Calculated properties

HSE gives O<sub>4</sub>RuS (Cmcm) a theoretical smallest direct gap of 2.76 eV.
HSE gives Ge12O3N14 (Cm) a theoretical smallest direct gap of 3.70 eV.
HSE predicts that InP<sub>2</sub>Sc (P3m1) has a theoretical smallest direct gap of 1.94 eV and a theoretical energy gap including spin-orbit interaction of 1.22 eV.
HSE gives orpiment (As<sub>2</sub>S<sub>3</sub>) (P2<sub>1</sub>/c) a theoretical smallest direct gap of 2.70 eV. Measurements on As2S3 (phase not stated) find a smallest direct gap of 2.8 eV (single crystal, absorption).
HSE predicts that ordered AcIn<sub>0.5</sub>Al<sub>0.5</sub>O<sub>3</sub> (R-3) has a theoretical smallest direct gap of 5.58 eV.
HSE predicts that Al<sub>2</sub>GeMgO<sub>6</sub> (Imma) has a theoretical smallest direct gap of 5.31 eV, a mass per unit volume of 4.25 g/cc and an energy relative to the most stable decomposition products of 73 meV atom⁻¹.
HSE gives Li<sub>4</sub>Mo<sub>4</sub>N<sub>16</sub>Re<sub>3</sub>Ta<sub>3</sub> (Amm2) a theoretical smallest direct gap of 1.51 eV.
HSE predicts that As<sub>2</sub>Ca<sub>2</sub>Sr<sub>6</sub>Te<sub>5</sub> (R-3m) has a theoretical smallest direct gap of 2.66 eV and a theoretical energy gap including spin-orbit interaction of 2.13 eV.
HSE predicts that orthorhombic perovskite F<sub>3</sub>HgK has a theoretical smallest direct gap of 2.83 eV and a theoretical energy gap including spin-orbit interaction of 2.71 eV.
HSE gives AlInMgO<sub>6</sub>Si (R3) a theoretical smallest direct gap of 5.04 eV.
r²SCAN predicts that HfN<sub>3</sub>Ta (I4/m) (treated as non-magnetic) has a theoretical smallest direct gap of 2.16 eV.
r2SCAN+D4 predicts that SbTe<sub>4</sub>Ti (Cm) has a theoretical smallest direct gap of 0.30 eV.
HSE predicts that Zn2Ta2NF11 (C2) has a theoretical smallest direct gap of 5.10 eV, a theoretical energy gap including spin-orbit interaction of 5.01 eV, a mass per unit volume of 4.72 g/cc and an energy relative to the most stable decomposition products of 26 meV atom⁻¹.
HSE06+D3 predicts that Br<sub>3</sub>ScY (C2/m) has a theoretical smallest direct gap of 1.26 eV, a theoretical energy gap including spin-orbit interaction of 1.08 eV, a mass per unit volume of 4.59 g/cc and an energy relative to the most stable decomposition products of 16 meV atom⁻¹.
HSE gives MoO<sub>5</sub>Th<sub>2</sub> (I4/m) a theoretical smallest direct gap of 1.45 eV.
HSE predicts that IrMgO<sub>8</sub>SbSnZn (P2<sub>1</sub>2<sub>1</sub>2<sub>1</sub>) has a theoretical smallest direct gap of 1.85 eV, a mass per unit volume of 6.76 g/cc and an energy relative to the most stable decomposition products of 77 meV atom⁻¹.
HSE gives HoOPZn (R-3m) (remark: 4f levels left out) a theoretical smallest direct gap of 1.99 eV.
r2SCAN+D3 gives ordered K<sub>0.5</sub>Na<sub>0.5</sub>H<sub>2</sub>N<sub>3</sub>O<sub>9</sub> (P1) a theoretical smallest direct gap of 3.30 eV.
HSE gives Al<sub>2</sub>Ca<sub>3</sub>Hf<sub>2</sub>O<sub>12</sub>Si (I4<sub>1</sub>/acd) a theoretical smallest direct gap of 6.34 eV.
r2SCAN+U gives Sr2MnO3 (Pnma) a theoretical smallest direct gap of 2.62 eV.
r²SCAN predicts that RbTaF6 (R-3) has a theoretical smallest direct gap of 7.15 eV.
HSE predicts that CsF<sub>10</sub>LaY<sub>2</sub> (I4/mmm) has a theoretical smallest direct gap of 9.30 eV.
r²SCAN predicts that O<sub>6</sub>Pt<sub>2</sub>Ti (P4<sub>2</sub>/mnm) has a theoretical smallest direct gap of 1.01 eV.
HSE predicts that In<sub>3</sub>O<sub>6</sub>Sc (Ia-3) has a theoretical smallest direct gap of 3.60 eV.
HSE gives LiNb<sub>3</sub>O<sub>8</sub> (P2<sub>1</sub>/c) a theoretical smallest direct gap of 4.69 eV. When it is measured, the band gap is 3.71 eV (powder, diffuse reflectance).
r²SCAN gives alpha-quartz GeO<sub>2</sub> (P3<sub>1</sub>21) a theoretical smallest direct gap of 4.28 eV. When it is measured, the band gap is 6.6 eV (hexagonal, quartz type).
r2SCAN+U predicts that Al<sub>3</sub>Be<sub>2</sub>FeO<sub>8</sub> (P2<sub>1</sub>/m) has a theoretical smallest direct gap of 2.87 eV.
HSE gives SrLaPrCo2ThO8 (Pma2) (remark: 4f levels left out) a theoretical smallest direct gap of 3.48 eV.
HSE predicts that CsNa2As (Pmmn) has a theoretical smallest direct gap of 0.84 eV and a theoretical energy gap including spin-orbit interaction of 0.75 eV.
HSE gives ordered Hg<sub>0.4</sub>Cd<sub>0.5</sub>Zn<sub>0.1</sub>Te<sub>0.2</sub>S<sub>0.8</sub> (C2) a theoretical smallest direct gap of 0.95 eV.
HSE predicts that F<sub>6</sub>K<sub>2</sub>NaNb (I4/m) has a theoretical smallest direct gap of 2.36 eV.
HSE predicts that GaLiMg<sub>2</sub>Te<sub>4</sub> (I-4) has a theoretical smallest direct gap of 2.50 eV and a theoretical energy gap including spin-orbit interaction of 2.20 eV.